Simulation summary

GGA-PBEsol gives samarium oxyfluoride [Pnma, #62] a lattice parameter a of 6.141 angstrom, a unit-cell edge length b of 3.703 angstrom, a unit-cell edge length c of 6.829 angstrom, a density of 7.928 g/cm3, a ⟨d$_{NN}$⟩ of 2.315 angstrom and a smallest interatomic separation of 2.269 angstrom. As measured, it has a = 6.244, b = 3.769, c = 6.895 Å (single crystal, single-crystal X-ray diffraction, on the paper's own axes). As measured, SmOF (phase not stated) has a density of 7.17 g/cm³.